Simulation summary

Within WC, α-quartz SiO₂ (-2% [0001] uniaxial strain) is found to have a cell volume per atom of 12.8 Å^3/atom. When unstrained SiO2 (P3221) is measured, the volume is 12.56 Å³/atom (298 K, diffraction). AgRbO in P4/nmm, No. 129 (same cell size and shape as RbKO) was studied in r2SCAN, where its electron band mass equals 0.62 m_0.